DFT results

Calculations on Cs₂MnF₅ (space group P4/mmm, no. 123) with r2SCAN+U yield a calculated density of 3.97 g/cc and an energy above the lowest-energy combination of other phases of -29 meV per atom.

With PBE, we obtain for Zr₂VOs₃ (space group P6₃/mmc, no. 194) a ΔHf of -0.45 eV atom⁻¹.

With HSE06, we obtain for Ba₃MnO₄ (space group Fm3̄m, no. 225) an Eg^HSE06 of 1.17 eV.

Calculations on Ni₂P₂O₇ (space group C2/m, no. 12) with r2SCAN+U yield a calculated density of 4.18 g/cc. Measurements on it find a density of 4.1698 g/cm³ (β, single crystal, 853 K, X-ray density, high-temperature Weissenberg X-ray).

With a learned potential, on a structure that the potential relaxed and DFT didn't, we obtain for Li2Cu2AlSi2 (space group R-3m) a volume after relaxation with a machine-learning interatomic potential instead of DFT of 13.29 Å³ per atom, an E_f (MLIP energy and geometry, not DFT-relaxed) of -0.090 eV atom⁻¹ and a MLIP energy above competing phases (MLIP-relaxed structure, no DFT relaxation) of 129 meV per atom.

With r2SCAN+rVV10, we obtain for CuCl (space group P4̄3m, no. 215) a mean atomic volume of 18.4 Å³ per atom. In the lab, CuCl (P63mc) shows a volume of 21.25 Å³/atom (diffraction).

With r2SCAN+rVV10, we obtain for perovskite NaSbO₃ a calculated energy gap of 2.21 eV. In the lab, NaSbO3 (ilmenite, R-3) shows a band gap of 3.6 eV.

Calculations on NiSe₂I₂Br₄ (space group P1̄, no. 2) with r2SCAN+rVV10 yield a magnetic moment of 0.00 μ_B/atom.

With r2SCAN, we obtain for AlBr3 (space group P21/c) a ΔHf of -1.25 eV atom⁻¹. When AlBr3 (P21/c) is measured, the formation enthalpy is -531.4 kJ/mol (298 K).

Calculations on Rb₂ZnTe₂ (space group Ibam, no. 72) with r2SCAN yield a magnetic moment of 0.00 μ_B/atom.

With r2SCAN+rVV10, we obtain for Fe2HfCl10 (space group C2/m) a mean atomic volume of 24.1 Å³ per atom.

With r2SCAN, we obtain for Sr₂ScReO₆ (space group P2₁/c, no. 14) a mean atomic volume of 12.8 Å³ per atom.

Calculations on Fr₂AgTaSe₄ (space group C2, no. 5) with HSE06 yield a calculated direct band gap of 2.98 eV.

Calculations on Mn2F7 (space group P21/m) with r2SCAN+rVV10 yield a calculated density of 3.46 g/cc, an energy above the lowest-energy combination of other phases of 45 meV per atom and a cohesive energy per atom of 4.14 eV atom⁻¹.

Calculations on TlNO3 (space group Pmmn) with r2SCAN yield a calculated density of 5.82 g/cc, an energy above the lowest-energy combination of other phases of 9 meV per atom and a cohesive energy per atom of 3.66 eV atom⁻¹. Measurements on TlNO3 (orthorhombic, Pnma) find a density of 5.55 g/cm³.

Calculations on Si₃(BO₃)₄ (space group P4̄3m, no. 215) with PBE yield a mean atomic volume of 18.6 Å³ per atom.